Crystal  Symmetry  System  Method  Remark  Result  observed
TaGa2  Cmcm  (010) surface  r²SCAN  -  surface energy 1.62 J/m2  -
monoclinic ordered BeSnAs1.5P0.5  #5  -  r2SCANh  -  energy of formation -0.27 eV/atom  -
monoclinic Ni5Y2B4  #12  -  r²SCAN  -  volume 11.8 Å³/atom  -
hexagonal AlZnNi3Y  #189  -  r²SCAN  -  shear modulus 66 GPa; Young's modulus 169 GPa  -
TbCoO3  Pnma  -  r2SCANh  -  volume 10.2 Å³/atom  volume 10.42 Å³/atom (diffraction)
(001)-oriented tetragonal ZnMn7N2 surface  #123  -  RPBE  on the MnZn side of (001), nearest to Mn  barrier to splitting gaseous H2 in RPBE 0.047 eV  -
monoclinic In31MnTe16S32  #8  -  r2SCAN+rVV10  -  volume 30.8 Å³/atom  -
(101)-oriented orthorhombic Co2CaO4 surface  #62  no spin  r²SCAN  -  surface energy 2.09 J/m2  -
cubic TlCe3O  #221  -  r2SCAN+rVV10  the magnetic order is undecided  net moment 0.00 μB/atom  -
LaMgCu2  P63/mmc  (10-13) surface  r²SCAN  perhaps lowered by a distortion  surface energy 1.01 J/m2  -
NaScP2S6  Fdd2  -  r²SCAN  -  depth of the self-trapped hole's level 0.64 eV; hole self-trapping energy 0.23 eV  -
monoclinic RbZn4B3O9  #13  -  HSE  -  calculated least direct gap 4.79 eV; calculated band gap with spin-orbit coupling 4.77 eV  -
shandite-type Ni3Sn2S2  R-3m  neutral S vacancy  r²SCAN  -  change of the net moment by a vacancy 0.00 μB  -
(010)-oriented orthorhombic Pd5Fe surface  #65  -  RPBE  -  adsorption energy of H by RPBE -0.31 eV; adsorption energy of OH by RPBE 0.64 eV; adsorption energy of H less that of OH by RPBE -0.95 eV  -
rhombohedral TiHCl  #166  -  r²SCAN  -  bulk modulus 24 GPa  -
V2MoRu  Fm-3m  -  r2SCAN+rVV10  -  bulk modulus 265 GPa  -